Ca$_{3}$Cu$_{2}$O$_{5}$ (Immm, #71), fluorine-on-oxygen substitution (site 3 of 3), 10% F
functional: r2SCAN
lattice constant a: 3.204 Å
lattice constant b: 3.854 Å
lattice constant c: 19.89 Å
mean distance from the doped site to its 2 nearest neighbours: 1.995 Å
change in volume per atom: 1.585 %

Rh2O3(II)-type aluminum(III) oxide, arsenic-on-oxygen substitution (site 1 of 2), 1 in 24
functional: HSE06
lattice constant a: 7.298 Å
lattice constant b: 4.888 Å
lattice constant c: 4.961 Å
mean distance from the doped site to its 4 nearest neighbours: 2.324 Å
change in volume per atom: 6.920 %

V6SnGe (Pm-3)
functional: r2SCAN
lattice constant a: 4.838 Å

beta-bismuth orthoniobate, gadolinium-on-niobium substitution (site 2 of 2), 1 in 4
functional: PBEsol
lattice constant a: 5.453 Å
lattice constant b: 7.683 Å
lattice constant c: 7.807 Å
mean distance from the doped site to its 6 nearest neighbours: 2.304 Å
change in volume per atom: -0.006 %

Ti$_{2}$ZrMoSe$_{8}$, atomically thin sheet
functional: r2SCAN
lattice constant a: 6.225 Å
lattice constant b: 7.201 Å
height between the outermost atoms: 3.152 Å

pyrochlore iridate Y$_{2}$Ir$_{2}$O$_{7}$
functional: r2SCAN
lattice constant a: 10.16 Å
experiment: a = 10.176 Å (polycrystal, 295 K)

Cs$_{2}$LaLuS$_{4}$ (P-3m1, #164), hafnium-on-lanthanum substitution, 1 in 4
functional: r2SCAN
lattice constant a: 4.090 Å
lattice constant c: 16.11 Å
mean distance from the doped site to its 6 nearest neighbours: 2.613 Å
change in volume per atom: -3.734 %

YInSe3 (R3c)
functional: HSE06
lattice constant a: 7.080 Å
lattice constant c: 18.87 Å

α-dicobalt silicide, copper-on-silicon substitution, 1 in 8
functional: r2SCAN
lattice constant a: 4.848 Å
lattice constant b: 3.723 Å
lattice constant c: 7.015 Å
mean distance from the doped site to its 10 nearest neighbours: 2.424 Å
change in volume per atom: 1.102 %

HfCo5 (F-43m), Ni substituting for Co (16-fold site), 1 in 20
functional: PBEsol
lattice constant a: 6.604 Å
mean distance from the doped site to its 16 nearest neighbours: 2.766 Å
change in volume per atom: 0.059 %

Zr$_{2}$Ta$_{2}$WC$_{5}$ (Cm, #8)
functional: r2SCAN
lattice constant a: 5.547 Å
lattice constant b: 3.202 Å
lattice constant c: 13.21 Å

BeCdSSe (P3m1, #156)
functional: HSE06
lattice constant a: 3.831 Å
lattice constant c: 6.606 Å
density: 4.598 g/cm³
mean distance to the nearest neighbour: 2.295 Å
shortest distance between two atoms: 2.194 Å

GeGa$_{2}$O$_{4}$ (Ama2, #40), nitrogen-on-oxygen substitution (site 1 of 3), 1 in 24
functional: r2SCAN
lattice constant a: 8.256 Å
lattice constant b: 9.783 Å
lattice constant c: 5.069 Å
mean distance from the doped site to its 2 nearest neighbours: 1.874 Å
change in volume per atom: -0.481 %

SrLa$_{7}$ (Immm, #71)
functional: r2SCAN
lattice constant a: 3.795 Å
lattice constant b: 11.78 Å
lattice constant c: 14.14 Å
density: 5.571 g/cm³
mean distance to the nearest neighbour: 3.602 Å
shortest distance between two atoms: 3.555 Å

HfPd$_{2}$Ag (P4/mmm, #123)
functional: r2SCAN
lattice constant a: 3.415 Å
lattice constant c: 5.785 Å
density: 12.29 g/cm³
mean distance to the nearest neighbour: 2.811 Å
shortest distance between two atoms: 2.807 Å

WIr$_{2}$Co (Amm2, #38)
functional: PBEsol
lattice constant a: 4.265 Å
lattice constant b: 5.416 Å
lattice constant c: 9.293 Å